First-principles data

* Fe2Se3 [R-3]: DFT-r2SCAN (remark: doubtful) net magnetization 0.61 μB per atom
* tetradymite (Bi2STe2) [R-3m]: optB88-vdW calculated band gap E_g 0.38 eV [observed: band gap 0.22 eV (polycrystal, from the Seebeck coefficient against temperature)]
* In5 Li1 S4 Se4 [P-42m, no. 111], -2% [110] uniaxial strain: DFT-r2SCAN m_e* 0.19 m0
* Al1 Ge3 Ni4 Y2 [P-4m2, no. 115], +3% [100] uniaxial strain: HISS N(E) within ~0.2 eV of E_F 0.413 states/eV per atom